DFT results

NaBiTi2O6 [R3], -1.2% biaxial strain in the (0001) plane
functional: r2SCAN meta-GGA
volume: 11.6 Å³ per atom

CCl2Lu2 [R-3m]
functional: rev-vdW-DF2
volume: 20.1 Å³ per atom

Ag4Au4Cd [I4/mmm]
functional: DFT (PBEsol)
volume: 17.1 Å³ per atom

O10Sn3Sr4 [I4/mmm], +1.6% biaxial strain in the (100) plane
functional: MACE-MPA-0 (machine-learned potential)
volume: 14.8 Å³ per atom

AgF6Rb [R-3]
functional: HSE06 hybrid DFT
volume: 16.8 Å³ per atom

C16H30Si2 [P-1], at 2 GPa
functional: r²SCAN+D3(BJ)
volume: 7.8 Å³ per atom
measured: C16H30Si2 (P-1) at ambient pressure: volume = 9.78 Å³/atom (178 K, diffraction)

CCl2La2 [P-3m1]
functional: r²SCAN+D3(BJ)
volume: 25.9 Å³ per atom

C12H4F4Cl2O2 [P-1], at 4 GPa
functional: PET-OMat-S+D3(BJ) (machine-learned potential)
volume: 10.2 Å³ per atom

Ge2HfSi2Ti3 [Pm]
functional: rev-vdW-DF2
volume: 16.2 Å³ per atom

zinc tungsten oxide [P2/c], -1% biaxial strain in the (010) plane
functional: PET-MAD-S 1.6+D3(BJ) (machine-learned potential)
volume: 10.7 Å³ per atom
measured: unstrained ZnWO4 (P2/c): volume = 11.07 Å³/atom (293 K, diffraction)

Sn2Si5C [I-4]
functional: vdW-DF-cx
volume: 20.3 Å³ per atom

AlBa [P-1]
functional: SevenNet-0 (machine-learned potential)
volume: 36.4 Å³ per atom

AlCo2Cu5 [C2/m]
functional: DFT (PBEsol)
volume: 11.3 Å³ per atom

Bi2PTi6 [P-62m]
functional: revTPSS
volume: 17.8 Å³ per atom

NiS6Ti3 [R-3], +3% uniaxial strain along [1-100]
functional: DFT (PBEsol)
volume: 16.3 Å³ per atom
measured: unstrained NiS6Ti3 (R-3): volume = 16.95 Å³/atom (diffraction)

BaPbTi2O6 [Amm2]
functional: DFT (PBEsol)
volume: 12.5 Å³ per atom

Hf3Pd4Si4 [Immm]
functional: HSE12s
volume: 15.8 Å³ per atom

AgIrPt4Al8 [P2/m]
functional: rev-vdW-DF2
volume: 15.7 Å³ per atom

Rb2TeO4 [I4/mmm]
functional: r2SCAN meta-GGA
volume: 16.1 Å³ per atom

HgAl4As4S [R3m]
functional: r2SCAN meta-GGA
volume: 23.4 Å³ per atom

ST12 elemental silicon
functional: r2SCAN meta-GGA
volume: 18.3 Å³ per atom
measured: Si (Fd-3m): volume = 20.02 Å³/atom (298 K, diffraction)

Ag2SeSiTe2 [Cmc21], +1.6% biaxial strain in the (100) plane
functional: r2SCAN meta-GGA
volume: 28.7 Å³ per atom

CdGeBr4 [C2/m]
functional: rev-vdW-DF2
volume: 29.3 Å³ per atom

P2SSeTe [C2/m]
functional: PET-OMat-S+D3(BJ) (machine-learned potential)
volume: 22.3 Å³ per atom